DFT results

Within DFT (LDA), cubic strontium difluoride [Fm$\bar{3}$m] (ε$_{biax}$ = -2% in the (110) plane) is found to have an energy relative to the unstrained cell of 6.442 meV/atom and a mean in-plane stress, positive in tension of -2.993 GPa.
Within DFT (r2SCAN), monoclinic Al$_2$GaIn$_2$N$_8$Y$_3$ [Cm] (+2.4% uniaxial deformation along [100]) is found to have an energy relative to the unstrained cell of 2.518 meV/atom and a uniaxial stress, positive in tension of 1.467 GPa.
cubic AgNaO [F$\bar{4}$3m] (ε$_{biax}$ = +1% in the (001) plane) was studied in DFT-PBEsol (remark: without LO-TO splitting), where its highest zone-center phonon equals 244 cm⁻¹.
cubic Ca$_6$N$_2$SiSn [Fm$\bar{3}$m] was studied in MACE-MPA-0 (machine-learned potential), where its bulk modulus equals 46 GPa.
rhombohedral AlAsInP [R3m] was studied in DFT (LDA), where its electron effective mass equals 0.09 electron masses.
When Al2GaN3 (alloy, P63mc) is measured, the band gap is 4.87 eV (film, optical transmittance and reflectance). trigonal Al$_2$GaN$_3$ [P3m1] ((0001) biaxial strain, ε$_∥$ = +3%, ε$_⊥$ = 0) was studied in DFT-PBE, where its computed band gap equals 2.5 eV.
rhombohedral CaIMgP [R3m] was studied in AM05, where its formation energy equals -1.1 eV per atom.
Within DFT (r2SCAN), Hf3Zr3Al6C10 [P3m1] (+1.5% biaxial strain in the (11-20) plane) is found to have a strain normal to the (11-20) plane of -0.665 %.